First-principles data

Within DFT (PBEsol), FeNbO6Pb2 (space group #123) (-0.8% biaxial strain parallel to (001)) (remark: doubtful) is found to have an E_strained − E_unstrained of 1.552 meV per atom and an average in-plane normal stress (+ tensile, − compressive) of -2.348 GPa.
Within PET-MAD-S 1.6+D3(BJ) (machine-learned potential), Rb2Au2I3Cl3 (space group Fmm2) is found to have a ΔHf of -1.12 eV/atom.
Within DFT (PBEsol), InGaAl3P5 (space group Imm2) (-1.2% biaxial strain in the (010) plane) is found to have a volume per atom of 21.0 Å³/atom.
Within SevenNet-l3i5 (machine-learned potential), HfSiO4 (space group F-43m) (+2% biaxial strain in the (001) plane, other dimensions held) is found to have an E_strained − E_unstrained of 12.72 meV per atom and an average in-plane normal stress (+ tensile, − compressive) of 4.210 GPa.
RbN2 (space group I4/mmm) was studied in PET-OMAD-S (machine-learned potential), where its G_Hill equals 9.41 GPa, its Young's modulus E in the Hill approximation equals 23.93 GPa, its elastic constant C11 equals 24.20 GPa, its elastic constant C12 equals 15.88 GPa, its elastic constant C13 equals -1.01 GPa and its elastic constant C33 equals 92.96 GPa.
HfN4NbTa2 (space group #65) (at 3 GPa) was studied in DFT (PBE), where its first-shell Nb bond distance (max.) equals 2.234 angstrom and its relative volume change equals -0.951 %.
rutile O2Ti was studied in DFT (PBE), where its volume per atom equals 10.7 Å³/atom. As measured, it has a volume of 10.39 Å³/atom (diffraction).
NaNO2 (space group Imm2) (+0.8% uniaxial strain along [010]) was studied in DFT (PBEsol), where its electron effective mass m* equals 2.89 m_0.
Within WC, CdBeTiPb2 (space group P4/nmm) is found to have a near-EF spin polarization of -15.45 % and a largest atomic spin magnetic moment of 0.419 μB.
Pb3Si2Sn3 (space group #156) (+2% strain applied along the [1-100] axis) was studied in DFT (PBE), where its volume per atom equals 35.0 Å³/atom.
Within DFT (PBEsol), Be2Zn3S4Se (space group R3m) (+0.8% uniaxial strain along [11-20]) is found to have a harmonic mean of the directional hole effective masses of 0.475 m_0, an E_strained − E_unstrained of 0.335 meV per atom and a uniaxial tensile stress (negative in compression) of 0.843 GPa.
Within PBE+U, CrF5Li (space group #14) is found to have a largest atomic spin magnetic moment of 2.010 μB.
cristobalite-type AsBO4 (+1% biaxial strain parallel to (110)) was studied in DFT-LDA, where its calculated lowest direct bandgap equals 5.410 eV.
zinc-blende HgSe (space group #216) (+1.5% biaxial strain parallel to (001)) was studied in DFT (PBEsol), where its E_strained − E_unstrained equals 1.368 meV per atom and its average in-plane normal stress (+ tensile, − compressive) equals 0.528 GPa.
Within DFT (PBE), GaLu6Ni2 (space group #71) is found to have a largest atomic spin magnetic moment of 0.000 μB.
Al (space group Fm-3m) was studied in DFT (PBEsol), where its elastic constant C44 equals 39.11 GPa, its ν_VRH equals 0.315, its vL (polycrystal) equals 6.827 km s⁻¹, its polycrystalline transverse sound velocity equals 3.548 km s⁻¹ and its Debye temperature derived from elastic moduli equals 467.5 K. Experiment gives it a C44 of 28 GPa (fcc, single crystal, 298 K), a Poisson's ratio of 0.33 (>99.5% pure), a longitudinal speed of sound of 6.26 km/s (293 K, isotropic solid), a transverse speed of sound of 3109 m/s (polycrystal) and a Debye temperature of 428 K (fcc).